We ran r²SCAN+rVV10 on Sn2OS3 (space group P-3) and found that its mean atomic volume is 21 Å^3/atom.
When CoCrF7 (space group I4/m) is calculated with r²SCAN+U+rVV10, the mean atomic volume is 12 Å^3/atom.
When YIn4N5 (space group Pnma) is calculated with r2SCAN, the mean atomic volume is 16 Å^3/atom.
We ran r²SCAN+U+rVV10 on Bi2NiO5 (space group P-1) and found that its mean atomic volume is 13 Å^3/atom.
When RhPd2 (space group Immm) is calculated with r2SCAN, the mean atomic volume is 15 Å^3/atom.
We ran r²SCAN+rVV10 on LiPb4MnTa5S11 (space group P3m1) and found that its mean atomic volume is 20 Å^3/atom.
When hexagonal Mn3Sn (space group P63/mmc) is calculated with r2SCAN, the mean atomic volume is 16 Å^3/atom. Measurements on it find a volume of 15.77 Å³/atom (diffraction).
When Zr3N4 (space group Cmcm) is calculated with r2SCAN, the mean atomic volume is 12 Å^3/atom. In experiments on Zr3N4 (I-43d), the volume is 10.94 Å³/atom (diffraction).
When MgAu (space group P42/mmc) is calculated with r2SCAN, the mean atomic volume is 17 Å^3/atom. Experiment gives MgAu (Pm-3m) a volume of 17.31 Å³/atom (diffraction).
When Al3Sn2F17 (space group C2) is calculated with r2SCAN, the mean atomic volume is 13 Å^3/atom.
When CuHf2O5 (space group Pc) is calculated with r2SCAN, the mean atomic volume is 12 Å^3/atom.
We ran r2SCAN on V2PdAu2 (space group C2/m) and found that its mean atomic volume is 16 Å^3/atom.
When ScAlZrSe5 (space group C2/m) is calculated with r²SCAN+rVV10, the mean atomic volume is 25 Å^3/atom.
When RuSi2O6 (space group P-31m) is calculated with r2SCAN, the mean atomic volume is 9 Å^3/atom.
We ran r2SCAN on Ge2NbO6 (space group Cmcm) and found that its mean atomic volume is 10 Å^3/atom.
When Sr3As4O12Cl2 (space group R-3) is calculated with r²SCAN+rVV10, the mean atomic volume is 15 Å^3/atom.